DFT results

compound  symmetry  case  method  remark  ΔE_f [eV atom⁻¹]  measured
Mo4Nb  I4/m  -  PET-OMat-S (machine-learned potential)  -  -0.06  -
C2CoNi  Pm  -  MS-B86bl  -  0.64  -
CeCu2LaSi2  P-6m2  -  DFT-PBEsol  -  -0.58  -
C2GaMo4P  P-6m2  -  SCAN+rVV10  -  -0.14  -
Sn3Te8Zr  Cm  -  rev-vdW-DF2  -  -0.28  -
Cd2GeO4  I4/mmm  -  DFT-r2SCAN  -  -1.37  -
Ca2Co3Ge2P2Pd  C2  -  PET-OMat-S (machine-learned potential)  -  -0.68  -
SnHgS2  P3m1  -  DFT-r2SCAN  -  -0.34  -
Ti6AgAu  Pm-3  -  SG4  -  -0.21  -
Al3CuRu  I4mm  -  DFT-PBEsol  -  -0.42  -
Co4EuP3  P4/mmm  -  SevenNet-0 (machine-learned potential)  -  -0.80  -
AgAuIr4Y6  I4/mmm  -  DFT (LDA)  doubtful: it includes the strain energy of another functional's geometry  -0.75  -
Cd2S7Sn5  R3m  -  DFT-r2SCAN  -  -0.38  -
Cr2HfN5Ti2  R3m  ordering with R3m symmetry, 10% of pairs unlike  MACE-MPA-0 (machine-learned potential)  not the ground state  -1.22  -
CdSSeZn  R3m  -  DFT-PBEsol  -  -0.63  -
Al2GaGeLa2  P-6m2  -  PET-MAD-S 1.6 (machine-learned potential)  -  -0.75  -
H4MgTl2  I4/mmm  -  DFT-r2SCAN  -  0.14  -
OSeSr2  P4/nmm  -  DFT-PBEsol  -  -2.36  -
AgCo4Nb3  P3m1  -  DFT-r2SCAN  doubtful: it includes the strain energy of another functional's geometry  0.33  -
C2PtV5  Immm  -  PET-MAD-S 1.6 (machine-learned potential)  -  -0.56  -
Br3CsPd  P6_3/mmc  -  MACE-MPA-0 (machine-learned potential)  -  -1.04  -
GeO3Zn  P2_1/m  -  rSCAN  doubtful: it includes the strain energy of another functional's geometry  -1.71  -
PdAu2Sn4  R-3m  -  DFT-PBEsol  -  -0.28  -
Ni3Ti  Pmmn  -  r2SCAN+rVV10  doubtful: it includes the strain energy of another functional's geometry  -0.41  Ni3Ti (P63/mmc): formation enthalpy = -168.8 kJ/mol (298 K, direct synthesis calorimetry)